DFT results

hexagonal ZrBeSi (P63/mmc) was studied in r2SCAN meta-GGA, where its mean atomic volume equals 14.5 Å3/atom.
Within DFT (PBE), orthorhombic Mn3Co2NiP3 (Amm2) is found to have a density ρ of 7.06 g cm⁻³, an E_hull (compound itself excluded from the hull) of 15 meV/atom, a cohesive energy of 4.70 eV atom⁻¹ and a density of states at the Fermi energy of 0.46 per eV per atom.
KHSO4 (P212121) was studied in r2SCAN meta-GGA, where its mean atomic volume equals 14.7 Å3/atom. In the lab, KHSO4 (Pbca) shows a volume of 13.95 Å³/atom (diffraction).
hexagonal BaPb2I6 (P-62m) was studied in vdW-DF-cx, where its formation energy equals -0.96 eV atom⁻¹.
tetragonal ZrTi2Sn (P42/mmc) (nonmagnetic calculation) was studied in r2SCAN meta-GGA, where its calculated bandgap equals 0.00 eV.
triclinic NiFeO2F (P-1) (start: HSE06) was studied in spin-polarised G₀W₀@HSE06, where its HSE06+G0W0 offset of the lowest empty d level above the conduction band minimum equals 0.00 eV.
Within r²SCANh, tetragonal Ba4PbO5 (I4) is found to have a calculated bandgap of 3.30 eV.
monoclinic BaCa2I3Br3 (P21/m) was studied in DFT (PBE), where its magnetic moment per atom equals 0.00 μ_B/atom.